Simulation summary

Compound  Space group  System  Method  Result  measured
In2NAs  No. 156  -  DFT (PBEsol)  density 6.218 g/cm³; mean distance to the nearest neighbour 2.290 Å; lattice constant a 3.865 Å; lattice constant c 6.577 Å; mean distance from In to its nearest neighbour 2.229 Å  -
TaCrP2  No. 44  -  DFT (PBE)  density 8.528 g/cm³; mean distance to the nearest neighbour 2.423 Å; lattice constant a 3.245 Å; lattice constant b 6.367 Å; lattice constant c 5.559 Å; mean distance from Cr to its 6 nearest neighbours 2.438 Å  -
SnPbSi2CGe3  No. 25  1 + 1 superlattice  DFT (r2SCAN)  density 5.674 g/cm³; mean distance to the nearest neighbour 2.238 Å; lattice constant a 4.044 Å; lattice constant b 7.023 Å; lattice constant c 6.305 Å; mean distance from Sn to its 2 nearest neighbours 2.660 Å  -
Hf2CoP  No. 11  -  DFT (PBE)  density 11.47 g/cm³; mean distance to the nearest neighbour 2.469 Å; lattice constant a 5.184 Å; lattice constant b 3.592 Å; lattice constant c 7.376 Å; β of the conventional cell 109.6 °  a = 5.224, b = 3.679, c = 7.067 Å (experimental cell quoted from ICSD 84827, on the paper's own axes)
Ti2NiCu  No. 129  -  DFT (PBE)  density 6.441 g/cm³; mean distance to the nearest neighbour 2.561 Å; lattice constant a 3.100 Å; lattice constant c 11.70 Å; mean distance from Ni to its 14 nearest neighbours 2.758 Å  -
CdSeO4  Cmcm  -  DFT (PBE)  density 4.634 g/cm³; mean distance to the nearest neighbour 1.775 Å; lattice constant a 5.706 Å; lattice constant b 8.692 Å; lattice constant c 7.382 Å; mean distance from Se to its 4 nearest neighbours 1.680 Å  -
CrMo  Cmmm  3 + 3 superlattice  DFT (PBEsol)  density 9.184 g/cm³; mean distance to the nearest neighbour 2.486 Å; lattice constant a 3.015 Å; lattice constant b 4.271 Å; lattice constant c 12.46 Å; mean distance from Cr to its 8 nearest neighbours 2.531 Å  -
LiMg  No. 187  3 + 3 superlattice  DFT (PBEsol)  density 1.213 g/cm³; lattice constant a 3.134 Å; lattice constant c 15.08 Å; mean distance from Mg to its 12 nearest neighbours 3.131 Å  -
Pb2HfTiN4  Pmc21  2 + 2 superlattice  DFT (PBEsol)  density 8.682 g/cm³; mean distance to the nearest neighbour 2.051 Å; lattice constant a 6.027 Å; lattice constant b 8.199 Å; lattice constant c 5.393 Å; mean distance from Ti to its 4 nearest neighbours 1.923 Å  -
ordered W0.5Mo0.5S2  No. 187  -  rVV10  density 6.085 g/cm³; mean distance to the nearest neighbour 2.438 Å; lattice constant a 3.214 Å; lattice constant c 12.45 Å; mean distance from S to its 3 nearest neighbours 2.438 Å  -
HfZrCN  No. 187  4 + 4 superlattice  DFT (PBE)  density 9.888 g/cm³; mean distance to the nearest neighbour 2.283 Å; lattice constant a 3.230 Å; lattice constant c 21.99 Å; mean distance from N to its 6 nearest neighbours 2.326 Å; mean distance from C to its 6 nearest neighbours 2.308 Å  -
ordered GaAs0.5P0.5  No. 11  2 + 2 superlattice  DFT (PBE)  density 4.525 g/cm³; mean distance to the nearest neighbour 2.392 Å; lattice constant a 8.024 Å; lattice constant b 3.978 Å; lattice constant c 11.28 Å; β of the conventional cell 90.66 °  -